Q: What does MS2 give for tetragonal Hf3Ge2 (P4/mbm, #127)?
A: The formation energy is -0.76 eV per atom.

Task: estimate the vdW-DF2 result for C40 VSi2 (P6422).
Answer: formation energy -0.03 eV per atom
As measured, it has a formation enthalpy of -112.4 kJ/mol (powder, high-temperature calorimetry).

Task: estimate the PBE+D3 result for tetragonal MnNi (P4/mmm, #123).
Answer: formation energy -0.16 eV per atom

Task: estimate the HSE06 result for fct iron platinum.
Answer: formation energy -0.51 eV per atom
Experiment gives it a formation enthalpy of -45.9 kJ/mol (give or take 0.02).

Task: estimate the HSEsol result for orthorhombic Ba2YGaTe5 (Cmc21, #36).
Answer: formation energy -1.52 eV per atom

Task: estimate the HSE06 result for orthoferrite TmFeO3.
Answer: formation energy -2.79 eV per atom

Task: estimate the r²SCAN result for rocksalt titanium(III) nitride.
Answer: formation energy -1.95 eV per atom
When it is measured, the formation enthalpy is -337.6 kJ/mol, or -1.749 eV/atom (osbornite, 298 K).

Q: What does HSE06 give for monoclinic Ca5(BO3)3F (Cm, #8)?
A: The formation energy is -3.10 eV per atom.

Q: What does r2SCAN+rVV10, corrected for spin-orbit coupling give for famatinite-type Cu3SbSe4?
A: The formation energy is -0.21 eV per atom.
In the lab, Cu3SbSe4 (I-42m) shows a formation enthalpy of -178.6 kJ/mol (powder, 298 K, EMF).

Q: What does r2SCAN+D4 give for CaMg2 (P63/mmc)?
A: The formation energy is -0.14 eV per atom.
In experiments on it, the formation enthalpy is -39.3 kJ/mol.

Q: What does B3LYP give for rhombohedral Na3Sn2ClF6 (R-3c, #167)?
A: The formation energy is -2.57 eV per atom.

Task: estimate the vdW-DF3-opt2 result for jeppeite (K2Ti6O13) (C2/m).
Answer: formation energy -3.14 eV per atom

Task: estimate the revPBE result for tetragonal potassium azide (I4/mcm, #140).
Answer: formation energy -0.02 eV per atom
When it is measured, the formation enthalpy is -0.33 kcal/mol.

Q: What does PBEsol give for orthorhombic LaScO3 (Pnma)?
A: The formation energy is -3.62 eV per atom.

Q: What does r²SCAN give for α-beryllium dichloride (Ibam, #72)?
A: The formation energy is -1.64 eV per atom.
In experiments on it, the formation enthalpy is -494 kJ/mol (SiS2 type).

Q: What does HSE06+D3 give for pyrite FeS2 (Pa-3)?
A: The formation energy is -0.60 eV per atom.
Experiment gives it a formation enthalpy of -0.6146 eV/atom (298 K).

Q: What does HSE06, corrected for spin-orbit coupling give for Pt2B (P63/mmc)?
A: The formation energy is -0.22 eV per atom.

Task: estimate the r2SCAN-L result for tetragonal pentavanadium trisilicide (V5Si3) (I4/mcm, #140).
Answer: formation energy -0.54 eV per atom
Experimentally, V5Si3 (I4/mcm) has a formation enthalpy of -94 kcal/mol (298 K).

Task: estimate the RPA result for rock-salt YN (Fm-3m) (on the r2SCAN structure).
Answer: formation energy -1.92 eV per atom
As measured, it has a formation enthalpy of -71.5 kcal/mol (fcc, 298 K).

Task: estimate the vdW-DF-cx result for wurtzstannite copper cadmium germanium sulfide.
Answer: formation energy -0.43 eV per atom

Q: What does r²SCAN give for L21 Pd2HfAl?
A: The formation energy is -0.83 eV per atom.

Q: What does vdW-DF3-opt2 give for tetragonal TBCCO-2212 (Tl2Ba2CaCu2O8) (I4/mmm, #139)?
A: The formation energy is -1.71 eV per atom.

Q: What does r²SCAN give for mixed-valence perovskite CsAuCl3?
A: The formation energy is -1.27 eV per atom.

Task: estimate the vdW-DF2 result for CoP2 (P21/c).
Answer: formation energy -0.35 eV per atom

Task: estimate the PBE result for triclinic disilver dimolybdate (remark: it relaxed far from the starting structure).
Answer: formation energy -1.46 eV per atom

Task: estimate the optB86b-vdW result for orthorhombic caesium tetrachlorocuprate (Cs2CuCl4) (Pnma, #62).
Answer: formation energy -1.59 eV per atom

Task: estimate the r2SCANh result for PbCl2-type thorium disulphide (Pnma, #62).
Answer: formation energy -2.36 eV per atom
In the lab, it shows a formation enthalpy of -627 kJ/mol (orthorhombic).

Q: What does r2SCAN+D4 give for marcasite-type ruthenium diphosphide (Pnnm, #58)?
A: The formation energy is -0.72 eV per atom.

Q: What does BEEF-vdW give for Fe3Al2Si3O12 (Ia-3d)?
A: The formation energy is -2.27 eV per atom.
In experiments on Fe3Al2Si3O12 (Ia-3d), the formation enthalpy is -5261.3 kJ/mol (almandine, 298 K).

Q: What does r2SCAN, corrected for spin-orbit coupling give for Cs2SnP2Se6 (P21/c)?
A: The formation energy is -0.72 eV per atom.

Q: What does SCAN give for xenotime holmium(III) phosphate?
A: The formation energy is -3.34 eV per atom.
Measurements on HoPO4 (I41/amd) find a formation enthalpy of -1972 kJ/mol (powder, 298.15 K, oxide-melt solution calorimetry).

Q: What does BEEF-vdW give for monoclinic yttrium trichloride (YCl3) (C2/m, #12)?
A: The formation energy is -2.48 eV per atom.
Experimentally, it has a formation enthalpy of -1000 kJ/mol (298 K, evaluated from experimental literature data).